Simulation summary

Calculations on monoclinic Au1 Ba2 In3 in Cm ((001) biaxial strain, ε = -3%) with r2SCAN yield a volume per atom of 30.1 Å3/atom.
Calculations on orthorhombic Al2 S3 in Imm2 with PBEsol yield a Hill shear modulus of 21.67 GPa, an isotropic Young's modulus in the Voigt–Reuss–Hill (VRH) scheme of 53.39 GPa, an isotropic Poisson ratio (VRH) of 0.232, a longitudinal wave velocity of the polycrystalline aggregate of 5.148 km/s and a vt (polycrystal) of 3.042 km/s.
With r2SCAN, we obtain for Mg3Hf2TiIr3Al3 in Imm2 a mean high-frequency relative permittivity of 17.28 and a mean long-wavelength refractive index of 4.157.
Calculations on tetragonal Ag2 Cu1 Sb1 Se4 in I-42m (keeping the Ag2CuSbS4 lattice) with r2SCAN yield a D(E) averaged from about 0.2 eV below to about 0.2 eV above EF of 0.103 states/eV per atom.
With r2SCAN+D3(BJ)-ATM, we obtain for monoclinic Ba4 Ge1 S4 Se4 Si1 in Pm (-0.75% uniaxial deformation along [010]) a volume per atom of 28.7 Å3/atom.
Calculations on rhombohedral Ag1 Ba2 Cu1 in R3m with r2SCAN yield a min. optical phonon freq. at Γ (imag. as negative) of 45.27 cm^-1.
Calculations on monoclinic Cl2 Cs2 F2 K1 Rb1 in P2/m with PBEsol yield a volume per atom of 31.6 Å3/atom.
With HISS, we obtain for InGa2BP4 in R3m (+0.5% biaxial strain in the (0001) plane) a calculated Eg^dir of 1.245 eV, a ΔE vs. the undeformed cell of 0.612 meV atom⁻¹ and a mean in-plane stress σ∥ (positive = tensile) of 1.018 GPa.
With PET-OMAD-S+D3(BJ) (machine-learned potential), we obtain for orthorhombic Be2 Hg2 S1 Te3 in Pmm2 (-3% biaxial strain parallel to (001), zero out-of-plane strain) a min. optical phonon freq. at Γ (imag. as negative) of -25.22 cm^-1.
Calculations on K2HgTe in Fm-3m with PET-OMat-S (machine-learned potential) yield a min. optical phonon freq. at Γ (imag. as negative) of 36.14 cm^-1.
Calculations on tetragonal Br1 F1 Na2 in P4/mmm with r2SCAN (remark: doubtful: the cell and its end members may not have kept one structure) yield an energy relative to the composition-weighted average of NaF and NaBr in their Fm-3m forms of 231.1 meV atom⁻¹.
With r2SCAN, we obtain for B2 TiAl a volume per atom of 16.0 Å3/atom.
Calculations on orthorhombic Ag2 Se2 Si1 Te1 in Cmc21 with PBEsol (remark: doubtful) yield a hole eff. mass (directional harmonic avg.) of 0.526 m0.
Calculations on rhombohedral Ta3 V2 in R-3m (keeping the V2Mo3 lattice) with r2SCAN+D3(BJ)-ATM yield a calculated electronic band gap of 0.00 eV.
With r2SCAN+D3(BJ), we obtain for tetragonal Ag1 Ti4 Zn1 in P4/mmm a calculated electronic band gap of 0.00 eV.
With PET-MAD-S 1.6 (machine-learned potential), we obtain for tetragonal Al1 Ga1 S4 Sr1 in P4/nbm a ΔEf of -1.55 eV/atom.
With r2SCAN, we obtain for CuAu-ordered Ga2AsP a density of 4.747 g/cm^3, an average nearest-neighbor distance of 2.393 Å, a mean P–neighbor distance (4 nearest neighbors) of 2.379 Å and a mean As–neighbor distance (4 nearest neighbors) of 2.434 Å.
Calculations on monoclinic Mg4 S2 Se1 Te2 Zn1 in Cm with PBEsol yield a bulk modulus B of 48 GPa.
With HSE06, we obtain for tetragonal Bi1 Ca2 Rb2 Sb1 in P4mm a ΔEf of -0.86 eV/atom.
With MACE-MPA-0 (machine-learned potential), we obtain for AlTeS in Cmcm (at 4.5 GPa) a volume per atom of 21.8 Å3/atom.
With SevenNet-0 (machine-learned potential), we obtain for tetragonal Ca1 H8 Sr3 in I4/mmm a C44 of 23.14 GPa, an isotropic Poisson ratio (VRH) of 0.230, a longitudinal wave velocity of the polycrystalline aggregate of 4.883 km/s, a vt (polycrystal) of 2.890 km/s and a θD from the mean sound velocity of 380.4 K.
With PBEsol, we obtain for Sc4Zn3Si in R-3m a bulk modulus B of 88 GPa.
Calculations on triclinic Hf2 O1 S5 Zn2 in P1 with r2SCAN yield a volume per atom of 19.4 Å3/atom.
With PBEsol, we obtain for hexagonal Ge1 Si1 in P63mc ((10-10) biaxial strain, ε = +0.5%) a ΔE vs. the undeformed cell of 0.614 meV atom⁻¹ and a mean in-plane stress σ∥ (positive = tensile) of 0.919 GPa.
Calculations on Nb2VCN2 in Cm with HSE06 yield a D(E) averaged from about 0.2 eV below to about 0.2 eV above EF of 0.409 states/eV per atom.
Calculations on rhombohedral Ga1 Ge1 Pb1 in R-3m with MACE-MPA-0 (machine-learned potential) (remark: without LO-TO splitting) yield an ω_max(Γ) of 214 cm^-1.
Calculations on monoclinic Ga1 Sc3 Se4 Te2 in C2 with PET-OMAD-S (machine-learned potential) yield a bulk modulus B of 39 GPa.
With HSE06, we obtain for cubic SrTiO3 in Pm-3m a calculated electronic band gap of 3.31 eV. In the lab, it shows a band gap of 3.2 eV (powder, photoelectrochemical photocurrent spectrum).
Calculations on tetragonal Br1 H4 P1 in P4/nmm (shear strain of +3% between the [100] and [001] directions) with r2SCAN+D3(BJ) yield a ΔE vs. the undeformed cell of 0.540 meV atom⁻¹ and a τ of 0.454 GPa.
Calculations on tetragonal Pd4 S1 in P-421c (+1% uniaxial deformation along [110]) with LDA yield a D(E) averaged from about 0.2 eV below to about 0.2 eV above EF of 0.539 states/eV per atom.
Calculations on tetragonal Al2 Ga1 P2 Sb1 in I-4m2 with r2SCAN yield a lattice parameter along the a axis of 4.026 Å, a length of lattice vector c of 17.14 Å, a density of 3.674 g/cm^3, an average nearest-neighbor distance of 2.436 Å, a shortest center-to-vertex distance in the Al coordination polyhedron of 2.401 Å and a longest Al bond length in the first coordination shell of 2.605 Å.
Calculations on B2 NiMn in Pm-3m (-1.6% uniaxial strain along [110]) with r2SCAN-L yield a net magnetization of 2.25 μ_B/atom.